crystal  symmetry  system  theory  remark  result  lab value
beta-HgS  F$\bar{4}$3m, no. 216  -  PBEsol  -  a 5.896 angstrom; calculated density 7.540 g/cm3; ⟨d$_{NN}$⟩ 2.553 angstrom  a = 5.86 Å (zinc blende), density 7730 kg/m³ (β, 298 K)
C15 ZrV2  Fd-3m  -  PBEsol  without LO-TO splitting  top zone-centre optical mode 255 1/cm  -
Ba1 Cd4 Sb4 Sr1  P2/m, no. 10  -  PBE  -  calculated density 5.955 g/cm3; ⟨d$_{NN}$⟩ 3.025 angstrom; a 8.015 angstrom; unit-cell edge length b 4.837 angstrom; c-axis lattice parameter 8.356 angstrom; lattice parameter β (conventional cell) 90.06 degrees  -
Cs1 Cu2 I3  Cmcm, no. 63  -  SevenNet-0+D3(BJ) (machine-learned potential)  doubtful: it relaxed to a cell whose proportions differ from the given one's by over 8%  ΔE$_{f}$ -0.83 eV per atom  -
MgAgAs-type ScAuSn  -  -  PET-OMAD-S (machine-learned potential)  -  atomic volume 22.0 A^3/atom  volume 22.04 Å³/atom (diffraction)
C2 Si1 Ti1  P3m1, no. 156  +2% biaxial strain parallel to (0001), zero out-of-plane strain  GW (G0W0@PBEsol)  -  theoretical bandgap 1.79 eV  -
Ge3Si3N8  Pm  -3% biaxial strain in the (001) plane  PBE  -  conduction-band effective mass 0.39 m_e  -
Au1 Pt1  R$\bar{3}$m, no. 166  -  PW91  -  density of states within about 0.2 eV of the Fermi energy 0.571 states/eV per atom; average electron speed at the Fermi level 6.679 10⁵ m/s  -
HfZr3O8  I-42m  at 12 GPa  PBEsol  -  volumetric strain -5.352 %  -
Ga1 In2 P3  Imm2, no. 44  +0.8% axial strain in the [010] direction  PBEsol+D3  -  atomic volume 23.3 A^3/atom  -
Mg1 O4 Zn3  Pm, no. 6  +2.25% shear deformation between [001] and [100]  rigid-ion Morse (force field)  -  E$_{strained}$ − E$_{unstrained}$ 0.777 meV per atom; shearing stress (τ) 0.944 GPa  -
S4 Se1 Te1 Zn6  R3, no. 146  -  PBE+D3  -  atomic volume 21.8 A^3/atom  -
AgCuMn2P2  Pmm2  -  PBEsol  -  density of states within about 0.2 eV of the Fermi energy 0.308 states/eV per atom; largest atomic spin magnetic moment 2.865 μB  -
HfCrC  P3m1  -  revPBE  -  density of states within about 0.2 eV of the Fermi energy 0.899 states/eV per atom; average electron speed at the Fermi level 2.193 10⁵ m/s; spin polarisation near the Fermi level -25.72 %; largest atomic spin magnetic moment 1.075 μB  -
vacancy-ordered double perovskite Cs$_{2}$PbCl$_{6}$  Fm$\bar{3}$m, no. 225  +1.5% axial strain in the [111] direction  PBE+D3(BJ)  -  theoretical smallest valence-to-conduction band gap at the same k-point 1.437 eV  -
Se1 Sn1  Cmcm, no. 63  -1.5% axial strain in the [100] direction  rVV10  -  harmonic mean of the directional hole effective masses 0.118 m_e; E$_{strained}$ − E$_{unstrained}$ 1.150 meV per atom; axial stress under uniaxial loading (tensile positive) -0.859 GPa  unstrained Se1 Sn1 (orthorhombic, distorted NaCl, Pnma): hole mass 0.15 m_e
Si2CGe  Pmn21  -  PBEsol  -  density of states within about 0.2 eV of the Fermi energy 0.138 states/eV per atom  -
S3 Ta1 Te1 W1  P3m1, no. 156  -  rev-vdW-DF2  -  density of states within about 0.2 eV of the Fermi energy 0.436 states/eV per atom  -
ScTiO3  R-3c  -  PBEsol  -  total magnetic moment per atom 0.19 Bohr magnetons per atom  -
K4 Ni1 O5 Sb1  Cm, no. 8  -  PBE+U  -  atomic volume 23.1 A^3/atom  -
Ag1 Mg4 Ni3  Cmmm, no. 65  -  PET-OMat-S (machine-learned potential)  -  arithmetic mean of the Voigt and Reuss shear moduli 32.07 GPa; VRH Young's modulus 85.25 GPa  -
Au1 B2 C2 Li1  P$\bar{3}$m1, no. 164  -  MACE-MPA-0 (machine-learned potential)  doubtful: it relaxed to a cell whose proportions differ from the given one's by over 8%  B$_{0}$ 72 GPa  -
La2 Nb1 O7 Y1  Ama2, no. 40  -  MACE-MPA-0 (machine-learned potential)  -  ΔE$_{f}$ -3.45 eV per atom  -
Hf1 Si3 V2  Cmmm, no. 65  -  PBEsol  -  atomic volume 14.1 A^3/atom  -